With PBEsol, we obtain for the (110) facet of alpha-PdBi₂ (film 8.2 angstroms in thickness) (remark: doubtful: it includes the strain energy of another functional's geometry) a surface energy σ of 0.82 J/m².
With PET-MAD-S 1.6 (machine-learned potential), we obtain for a silicon-for-aluminum substitution (Si_Al) in B2 nickel monoaluminide (1/16 substitution) a substitution energy E_sub of 0.52 eV.
Calculations on Al6As4PSb [Cm] with PBE yield a calculated largest energy gap near the Fermi level of 0.985 eV and a calculated electronic gap between occupied and empty levels of 0.985 eV.
With PBEsol, we obtain for the (010) surface of HfTiGe2 [Amm2] (7.6 Å film) a mean nearest-neighbor separation of 2.664 Å, a slab thickness between the outermost nuclei of 5.980 Å and a shortest interatomic distance of 2.603 Å.
Calculations on the (10-10) surface of Li2HCl [R-3m] (5.8 Å film) with HSE06@PBE yield a calculated minimum vertical band gap of 4.943 eV.
Calculations on neutral zinc on the cadmium site (Zn_Cd) (site 2 of 3) in trigonal ZnCd₅O₆ [P3̄m1] (36-atom simulation cell, with respect to the elemental phases) with PBEsol yield an energy of formation of -0.35 eV.
Calculations on vacancy-ordered double perovskite cesium hexachlorostannate(IV) [Fm3̄m] with PBEsol yield a mean atomic volume of 30.9 Å3/atom. Measurements on it find a volume of 30.97 Å³/atom (diffraction).
With PBE, we obtain for CdMg3Se4 [P-43m] a static dielectric constant κ of 8.1.
Calculations on the (0001) facet of ilmenite-type magnesium metasilicate (film 9.1 angstroms in thickness) with HSE06@PBE yield an EA of 0.93 eV.
Calculations on a sheet of graphite (C) [P63/mmc] (2 layers) with LDA (remark: doubtful) yield an electron work function of 4.52 eV. As measured, C (bilayer graphene on H-terminated SiC, P63/mmc) has a work function of 4.92 eV (few layers, 2 layers, frequency-modulated Kelvin probe force microscopy).
Calculations on trigonal NiPdCo [P3m1] with PBEsol (remark: without LO-TO splitting) yield a highest phonon wavenumber at q = 0 (without LO–TO splitting) of 279 cm^-1.
Calculations on an aluminum-for-cadmium substitution (Al_Cd) (next to 4 S) in orthorhombic Cd₄S₃Se [Pmm2] (1/16 substitution) with r2SCAN (remark: doubtful) yield a substitution energy E_sub of -0.04 eV.